First-principles data

Calculations on SrS2 (I4/mmm) with HSE06 yield a computed energy band gap of 2.63 eV. In experiments on SrS2 (C2/c), the band gap is 2.47 eV (nanostructure, diffuse reflectance).